Q: What does HSE06 give for the GaBNP(11-20) surface [P3m1] (6.4 Å thick film)?
A: The electron affinity is 3.34 eV.

Q: What does HSE06 give for substitutional Cd on the B site (CdB) (site 2 of 2) in β-calcium tetraborate (1-in-16 replacement)?
A: The theoretical widest gap near the Fermi level is 4.882 eV, the theoretical gap between filled and empty levels is 1.969 eV, the net spin moment of the cell is 1 μB and the largest spin moment on one atom is 0.557 μB.

Q: What does HSE06 give for substitutional Nb on the vanadium site (Nb<sub>V</sub>) in magnesium orthovanadate (Mg<sub>3</sub>V<sub>2</sub>O<sub>8</sub>) [R-3m] (1-in-4 replacement) (remark: doubtful: it includes the strain energy of another functional's geometry)?
A: The substitution energy is -0.76 eV.

Q: What does r²SCAN give for the TaRuCo<sub>2</sub>(100) surface [I4/mmm] (7.4 Å thick film)?
A: The surface energy is 3.15 J/m².

Task: estimate the r2SCAN+rVV10 result for substitutional S on the N site (SN) (site 2 of 2) in TaCrN [P31m] (1-in-9 replacement).
Answer: substitution energy 0.85 eV

Task: estimate the r²SCAN result for the AgCuO<sub>2</sub>(010) surface [P2<sub>1</sub>/c] (8.2 Å thick film).
Answer: work function 5.81 eV

Q: What does HSE06 give for a (001) slab of Sc<sub>3</sub>GeS<sub>2</sub> (roughly 11 Å in thickness, a {110} face of the cubic parent, outermost scandium substituted with gallium)?
A: The theoretical band gap is 0.00 eV.

Q: What does PBEsol give for a neutral Ga interstitial in BaZnGa [P-6m2] (24-atom cell, from the pure elements)?
A: The defect formation energy is 0.37 eV.

Q: What does r²SCAN give for a neutral Fe vacancy in Ca2FeIrO6 [C2/m] (40-atom cell) (remark: not the ground state)?
A: The mean outward shift of the defect site's first shell of neighbours is 0.090 Å and the largest shift of a host atom is 0.233 Å.

Q: What does HISS give for the (100) surface of YbMn2Ge2 [I4/mmm] (3.9 Å film)?
A: The theoretical band gap is 0.00 eV.

Task: estimate the r²SCAN result for substitutional vanadium on the Ti site in ZrTi<sub>2</sub>Mo [P4/mmm] (1-in-16 replacement).
Answer: lattice constant a 3.225 Å, lattice constant c 6.906 Å, mean distance from the doped site to its 13 nearest neighbours 2.950 Å and change in volume per atom -0.669 %

Q: What does PBEsol give for substitutional Se on the Nb site (SeNb) in fergusonite lanthanum orthoniobate [C2/c] (1-in-4 replacement) (remark: doubtful)?
A: The theoretical widest gap near the Fermi level is 1.859 eV.
In the lab, undoped LaNbO4 (monoclinic fergusonite, C2/c) shows a band gap of 4.35 eV (powder, UV-vis diffuse reflectance).